First-principles data

* WMo3S8 (P-6m2), Br substituting for S (site 4 of 4), 1 in 24: rVV10 energy of substitution 1.8 eV
* Si2N2O (Cmc21), (010)-oriented surface, 8.3 Å thick: PBEsol VBM depth below vacuum 6.6 eV
* GaAl2F9 (P-3m1): r2SCAN (remark: doubtful: it includes the strain energy of another functional's geometry) ΔHf -3.5 eV atom⁻¹
* AlSb, (110)-oriented surface, 8.8 Å thick: r2SCAN average distance from each atom to its closest neighbor 2.659 Å, film thickness (nucleus to nucleus) 7.115 Å, closest atom–atom distance 2.647 Å
* W2Nb2S6TeSe (Pm): PET-OMat-S (machine-learned potential) (remark: doubtful: it includes the strain energy of another functional's geometry) ΔHf -0.8 eV atom⁻¹
* TiN, (11-20)-oriented film, ≈7-Å-thick layer: PBEsol work function Φ 3.9 eV
* ordered PdSi0.25Ge0.75 (Pm): AM05 (remark: doubtful: it includes the strain energy of another functional's geometry) enthalpy of mixing ΔH_mix from the Pnma end members PdSi and PdGe 4.363 meV per atom
* LuNaS2 (R-3m), substitutional arsenic on the sulfur site (AsS), 1 of 14 replaced: r2SCAN total magnetic moment per cell 0.999 Bohr magnetons, largest atomic spin magnetic moment 0.326 Bohr magnetons
* ZrHf3Ca4Te12 (P-1): r2SCAN (remark: doubtful: it includes the strain energy of another functional's geometry) ΔHf -1.3 eV atom⁻¹
* LaScO3 (P3m1): PBE maximum phonon frequency at Γ (simulation cell) 660.6 1/cm
* rock salt SrSe (Fm-3m), substitutional sulfur on the selenium site (SSe), 1 of 16 replaced: r2SCAN lattice constant a 6.263 Å, mean dopant-site bond length (CN = 6) 3.085 Å, per-atom volume change ΔV/V0 -0.739 %
* AlCuTi2 (P4/mmm), neutral copper vacancy defect (VCu), 32 atoms/cell: r2SCAN DOS near EF (about ±0.4 eV) 0.981 states/eV per atom
* CdSeO3 (Pnma): PBE+D3 (remark: doubtful: it includes the strain energy of another functional's geometry) ΔHf -1.1 eV atom⁻¹; vs measured: CdSeO3 (amorphous): formation enthalpy = -574.6 kJ/mol (298.15 K, reaction calorimetry)
* V2FeCo5N2 (Fmmm): PBEsol DOS near EF (about ±0.4 eV) 1.152 states/eV per atom, spin polarization P close to the Fermi level -23.54 %, largest atomic spin magnetic moment 1.552 Bohr magnetons, enthalpy of mixing ΔH_mix from the P4/mmm end members VFe3N and VCo3N -8.284 meV per atom
* AlPd4RuI2 (I4/mmm): PBE DOS near EF (about ±0.4 eV) 0.758 states/eV per atom
* rutile-type SiO2, (110)-oriented surface, 11.9 Å thick: r2SCAN γ_surf 1.4 J/m2; vs measured: SiO2 (phase not stated): mean surface energy = 0.287 J/m² (surface free energy in vacuo)
* InSb, (110) film, about 9 Å thick, with As for the outermost Sb: SCAN calculated lowest direct bandgap 0.644 eV
* Zn4RbAs3 (P4/mmm), neutral antisite zinc on the arsenic sublattice (ZnAs) (4-fold site), 32-atom host supercell, chemical potentials taken from the elemental phases: r2SCAN defect formation enthalpy ΔHf 2.5 eV
* ordered Ge0.7Si0.3 (R3m), neutral silicon vacancy defect (VSi) (site 3 of 3), supercell of 30 atoms, under germanium-rich conditions: r2SCAN (remark: doubtful: it includes the strain energy of another functional's geometry) defect formation enthalpy ΔHf 3.1 eV
* ordered Rb0.5K0.5Sr3 (P-6m2): LDA DOS near EF (about ±0.4 eV) 0.874 states/eV per atom
* InHf3N4 (Pm-3m): PBE DOS near EF (about ±0.4 eV) 0.275 states/eV per atom
* SnHfO4 (Cmmm), (100)-oriented surface, 13.6 Å thick: PBEsol CBM depth below vacuum 6.1 eV
* ZnCdMg2S4 (R-3m): PBEsol mean atomic volume 18 Å^3/atom
* α-cristobalite-like CO2 (P41212), (001)-oriented surface, 4.2 Å thick: r2SCAN calculated bandgap energy 6.0 eV
* Ba3K3Rb2 (Pmma): PBEsol lattice constant a 4.813 Å, unit-cell parameter b 15.08 Å, cell length c 15.23 Å
* Heusler LuCu2In (Fm-3m), (110) surface, 4.6 Å film: PBE+D3(BJ) work function Φ 3.5 eV
* TiBaO3 (Amm2): rigid-ion Morse (force field) (remark: doubtful) mean atomic volume 13 Å^3/atom; vs measured: volume = 12.85 Å³/atom (diffraction)
* Sc2AlInN4 (Cm), (010) surface, 6.3 Å film: r2SCAN+D3(BJ)-ATM CBM depth below vacuum 3.0 eV
* SnSi4C2Ge3 (Cm), substitutional antimony on the germanium site (SbGe) (site 3 of 3), 1 of 9 replaced: r2SCAN energy of substitution 1.0 eV
* MoW2Ta2 (Fmm2): PET-MAD-S 1.6 (machine-learned potential) wavenumber of the lowest-lying optical phonon at the Brillouin zone centre (negative if imaginary) 61.17 1/cm
* In3ZnSe3S (Pm-3m): PBEsol ΔHf -0.4 eV atom⁻¹
* CuBiSeO (P4/nmm), (100)-oriented surface, 4.0 Å thick: PBE average distance from each atom to its closest neighbor 2.245 Å, film thickness (nucleus to nucleus) 2.180 Å, closest atom–atom distance 2.117 Å